With TM, we obtain for Ba3InO (Pm-3m, No. 221) an average volume per atom of 32.5 Å³ per atom.
Calculations on LaY3Ag4O4 (I4mm) (+1% biaxial strain in the (100) plane) with MACE-MPA-0 (machine-learned potential) yield an average volume per atom of 19.7 Å³ per atom.
With DFT (PBEsol), we obtain for LaTaN2O (Fmmm) (+1.5% biaxial strain in the (001) plane) an average volume per atom of 13.2 Å³ per atom.
With DFT-LDA, we obtain for ZrIn3 (I4/mmm, No. 139) an average volume per atom of 20.9 Å³ per atom.
With vdW-DF3-opt2, we obtain for TiAu6Al6 (Immm) an average volume per atom of 17.6 Å³ per atom.
Calculations on Zr2Co2Sn (P4/mbm, No. 127) (ε_[001] = +1.5%, uniaxial) with MACE-MPA-0 (machine-learned potential) yield an average volume per atom of 16.9 Å³ per atom.
With DFT (PBEsol), we obtain for Tl2CdPbS4 (P4/nbm) an average volume per atom of 24.8 Å³ per atom.
Calculations on triclinic tetrathiafulvalene (C6H4S4) (at 0.5 GPa) with rVV10 yield an average volume per atom of 13.7 Å³ per atom. Measurements on C6H4S4 (P-1) at ambient pressure find a volume of 14.46 Å³/atom (100 K, diffraction).
With DFT (PBEsol), we obtain for La3Cu2Sn4 (C2/m, No. 12) an average volume per atom of 25.6 Å³ per atom.
Calculations on MgTiGe2O7 (C2, No. 5) with HSE06 hybrid DFT yield an average volume per atom of 11.6 Å³ per atom.
Calculations on Fr4AuBr3 (Cmmm, No. 65) with r2SCAN meta-GGA yield an average volume per atom of 51.5 Å³ per atom.
With DFT (PBEsol), we obtain for CuAl3P2S2 (P-4m2, No. 115) an average volume per atom of 19.3 Å³ per atom.